Computed values

| Compound | Space group | Case | Theory | Remark | Result | observed |
|---|---|---|---|---|---|---|
| GaInSSe | - | freestanding sheet, -1.5% biaxial strain in its plane | DFT (LDA) | - | mean NN distance 2.460 Å; out-of-plane distance between the outermost atoms 5.030 Å; shortest In nearest-neighbour distance 2.557 Å; maximum first-shell In–neighbour separation r_max 2.566 Å | - |
| beta-Cu2BaS2 | - | -2% uniaxial strain along [100] | PET-MAD-S 1.6 (machine-learned potential) | - | E_strain 3.093 meV per atom; axial stress under uniaxial loading (tensile positive) -2.653 GPa | - |
| MgZnS2 | P3m1 | - | DFT-r2SCAN | doubtful: it includes the strain energy of another functional's geometry | E_f -1.3 eV per atom | - |
| In2AlAs2Sb | Imm2 | +2.4% uniaxial strain along [001] | DFT-r2SCAN | - | maximum first-shell Al–neighbour separation r_max 2.662 Å; average strain perpendicular to the loading direction -0.788 % | - |
| CdSiN2 | P-6m2 | - | DFT (LDA) | - | density of states N(E) averaged over approximately EF ± 0.2 eV 0.477 states/eV per atom; mean Fermi velocity ⟨vF⟩ 3.854 10⁵ m/s | - |
| NbTaHf2C4 | C2/m | +3% biaxial strain in the (001) plane | MACE-MPA-0 (machine-learned potential) | - | atomic volume 12 Å^3/atom | - |
| SnGeSi14 | P-42m | -4.5% uniaxial strain along [100], other dimensions held | GFN1-xTB (tight binding) | - | E_strain 18.67 meV per atom; axial stress under uniaxial loading (tensile positive) -6.033 GPa | - |
| SnTaSr2O6 | P4/mmm | at 2.5 GPa | DFT-r2SCAN | - | calculated E_gap 0.0 eV | - |
| dhcp Pd | P63/mmc | - | MEAM (force field) | - | lowest zone-center optical phonon frequency (negative if imaginary) 62.03 cm⁻¹ | - |
| GeSi4 | R-3m | -1.5% biaxial strain in the (0001) plane | DFT-HSE06 | - | calculated lowest direct bandgap 2.174 eV | - |
| AlGa5As6 | Cm | - | PET-OMat-S (machine-learned potential) | - | E_f -0.4 eV per atom | - |
| SnZrO4 | C2 | - | DFT-PBE | - | conduction-band effective mass 0.79 m_0 | - |
| KBH8O7 | P-1 | - | MACE-MPA-0+D3(BJ) (machine-learned potential) | - | Hill shear modulus 6.17 GPa; VRH Young's modulus 16.86 GPa; polycrystalline Poisson's ratio ν (Hill average) 0.366 | - |
| AgNbS3 | R-3 | R3 order with 38% unlike pairs | DFT-PBEsol | - | crystallographic density Dx 5.040 g/cm3; mean NN distance 2.386 Å; a-axis lattice constant 6.179 Å; c-axis length 35.50 Å | - |
| Zn2Cd5SSe6 | R3m | - | DFT-PBEsol | - | atomic volume 26 Å^3/atom | - |
| BC2N | Pmm2 | - | SevenNet-0+D3(BJ) (machine-learned potential) | - | atomic volume 6 Å^3/atom | - |
| PdRh | R-3m | +1.5% biaxial strain in the (0001) plane | PET-MAD-S 1.6 (machine-learned potential) | - | atomic volume 15 Å^3/atom | - |
| Ge2SbAsTe5 | P3m1 | -0.5% biaxial strain in the (0001) plane | PBE0@PBE | doubtful: the step to a band edge, which was taken from another method's bands, may not hold here | calculated E_gap 0.9 eV | - |
| PbSi6C | P1 | - | DFT-PBEsol | - | density of states N(E) averaged over approximately EF ± 0.2 eV 0.202 states/eV per atom | - |
| TaSbS5 | I4mm | - | DFT-PBE | - | density of states N(E) averaged over approximately EF ± 0.2 eV 0.449 states/eV per atom | - |
| GaSc2YN4 | Cm | at 16 GPa | PET-OMat-S+D3(BJ) (machine-learned potential) | - | atomic volume 11 Å^3/atom | - |
| InCoF5 | Cmcm | - | PBE+U | - | a-axis lattice constant 3.976 Å; b-axis lattice constant 10.49 Å; c-axis length 10.24 Å | - |
| α-lead(II) oxide | P4/nmm | - | DFT-HSE06 | - | calculated lowest direct bandgap 3.245 eV | smallest direct gap = 2.84 eV (300 K, optical absorption) |
| WZrN2 | P-6 | -3% biaxial strain in the (0001) plane, other dimensions held | DFT-PBEsol | - | calculated E_gap 0.0 eV | - |
| AgRb3O2 | R-3c | - | SevenNet-0 (machine-learned potential) | - | lowest zone-center optical phonon frequency (negative if imaginary) 38.16 cm⁻¹ | - |
| BiTlCs2Br6 | Fm-3m | -0.8% biaxial strain in the (001) plane | DFT-PBE | - | atomic volume 44 Å^3/atom | - |
| CsLiTa2O6 | Pmm2 | - | DFT-PBEsol | - | atomic volume 18 Å^3/atom | - |
| SiGeC2 | P-6m2 | - | vdW-DF-C09 | - | lowest zone-center optical phonon frequency (negative if imaginary) 49.20 cm⁻¹ | - |
| Sn5GeSi4 | Imm2 | - | PBE+D3 | doubtful: it includes the strain energy of another functional's geometry | E_f 0.1 eV per atom | - |
| SnPbBr6 | P312 | - | SevenNet-l3i5+D3(BJ) (machine-learned potential) | - | K0 10 GPa | - |
| GaAl3As4 | P-43m | -2.25% biaxial strain in the (111) plane, other dimensions held | MACE-MPA-0 (machine-learned potential) | - | E_strain 14.95 meV per atom; half-trace of the in-plane stress tensor (compression negative) -4.735 GPa | - |
| SrPbTi2O6 | Pmm2 | on the lattice of BaPbTi2O6 | PBEsol0 | - | calculated lowest direct bandgap 4.250 eV | - |